{"formula": "RbGaBr3", "sg": "C2/m", "xc": "PET-OMat-S (machine-learned potential)", "volume [Å³/atom]": 40.3}
{"formula": "GaAl4P2N3", "sg": "C2", "xc": "DFT (PBEsol)", "volume [Å³/atom]": 13.8}
{"formula": "cubic In4Cu4BiSb3", "sg": "P-43m", "xc": "MACE-MPA-0 (machine-learned potential)", "volume [Å³/atom]": 23.7}
{"formula": "trigonal NaHgBiF6", "sg": "P3", "xc": "SevenNet-l3i5 (machine-learned potential)", "volume [Å³/atom]": 13.7}
{"formula": "2-manganese tetraphosphide", "xc": "r2SCAN meta-GGA", "volume [Å³/atom]": 14.5, "observed": "volume = 14.61 Å³/atom (diffraction)"}
{"formula": "orthorhombic Nb3B4", "sg": "Immm", "case": "biaxial ε_∥ = -2.4%, (100) plane", "xc": "HISS", "volume [Å³/atom]": 9.9, "observed": "unstrained Nb3B4 (Immm): volume = 10.97 Å³/atom (diffraction)"}
{"formula": "trigonal Pb3SSe2", "sg": "P-3m1", "xc": "r2SCAN meta-GGA", "volume [Å³/atom]": 28.5}
{"formula": "tetragonal Na2MgGeTe4", "sg": "I-42m", "xc": "HISS", "volume [Å³/atom]": 29.9}
{"formula": "orthorhombic Y3TaN4", "sg": "Cmmm", "xc": "PET-OMAD-S (machine-learned potential)", "volume [Å³/atom]": 12.9}
{"formula": "tetragonal hafnium silicate", "sg": "I41/amd", "xc": "OFR2", "volume [Å³/atom]": 10.7, "observed": "volume = 10.73 Å³/atom (diffraction)"}
{"formula": "trigonal Ba2SeH2", "sg": "P-3m1", "xc": "BEEF-vdW", "volume [Å³/atom]": 28.1}
{"formula": "monoclinic Ca2HfNbN4", "sg": "P2/m", "xc": "DFT (PBEsol)", "volume [Å³/atom]": 12.2}
{"formula": "trigonal Ti3TaIn2C2", "sg": "P3m1", "xc": "BLYP", "volume [Å³/atom]": 16.0}
{"formula": "AsSeCl", "sg": "P3m1", "case": "at 4 GPa", "xc": "PET-MAD-S 1.6+D3(BJ) (machine-learned potential)", "volume [Å³/atom]": 21.5}
{"formula": "GeSbSe3", "sg": "R-3", "xc": "rVV10", "volume [Å³/atom]": 27.7}
{"formula": "cubic Ir7In", "sg": "Fm-3m", "xc": "PET-MAD-S 1.6 (machine-learned potential)", "volume [Å³/atom]": 14.7}
{"formula": "orthorhombic Ti3HfC3N", "sg": "Amm2", "xc": "AM05", "volume [Å³/atom]": 10.3}
{"formula": "monoclinic manganese niobate", "sg": "C2/m", "xc": "r2SCAN meta-GGA", "volume [Å³/atom]": 12.7, "observed": "MnNb2O6 (Pbcn): volume = 11.73 Å³/atom (diffraction)"}
{"formula": "trigonal InCdGaF6", "sg": "P312", "case": "biaxial ε_∥ = +3.6%, (0001) plane", "xc": "r2SCAN meta-GGA", "volume [Å³/atom]": 17.1}
{"formula": "rhombohedral LaPdGaAl", "sg": "R3m", "xc": "PET-OMAD-S (machine-learned potential)", "volume [Å³/atom]": 21.0}
{"formula": "monoclinic ordered AgGaS1.5Se0.5", "sg": "C2", "xc": "HISS", "volume [Å³/atom]": 22.2}
{"formula": "tetragonal ordered NaKS0.5Se0.5", "sg": "P4mm", "xc": "DFT (PBEsol)", "volume [Å³/atom]": 28.5}
{"formula": "Ba2Sr2AsSbI2", "sg": "P2/m", "xc": "MACE-MPA-0 (machine-learned potential)", "volume [Å³/atom]": 41.9}
{"formula": "monoclinic antimony trioxide", "sg": "P21/c", "xc": "DFT (PBEsol)", "remark": "doubtful", "volume [Å³/atom]": 16.4, "observed": "Sb2O3 (Fd-3m): volume = 17.34 Å³/atom (diffraction)"}
{"formula": "tetragonal BaMgBiF", "sg": "P4/nmm", "case": "biaxial ε_∥ = +1%, (001) plane", "xc": "PET-MAD-S 1.6 (machine-learned potential)", "volume [Å³/atom]": 27.2}
{"formula": "Hg2Zn2Se3Te", "sg": "Cm", "case": "+1.2% biaxial strain in the (001) plane", "xc": "PET-MAD-S 1.6 (machine-learned potential)", "volume [Å³/atom]": 27.8}
{"formula": "monoclinic Ba6Bi3IBr2", "sg": "C2/m", "xc": "HSE06 hybrid DFT", "volume [Å³/atom]": 45.2}
{"formula": "trigonal Li3YSc2S3Te3", "sg": "P31m", "xc": "PET-MAD-S 1.6 (machine-learned potential)", "volume [Å³/atom]": 24.8}
{"formula": "Pb2TeCl2", "sg": "R-3m", "xc": "rVV10", "volume [Å³/atom]": 32.5}
{"formula": "rhombohedral LiAgPb2I6", "sg": "R3", "case": "at 8 gigapascals", "xc": "DFT-LDA", "volume [Å³/atom]": 28.3}
{"formula": "rhombohedral Pb2CdSnTe4", "sg": "R-3m", "xc": "PET-OMat-S (machine-learned potential)", "volume [Å³/atom]": 33.1}
{"formula": "Hg4Se3S", "sg": "Amm2", "xc": "MACE-MPA-0 (machine-learned potential)", "volume [Å³/atom]": 31.7}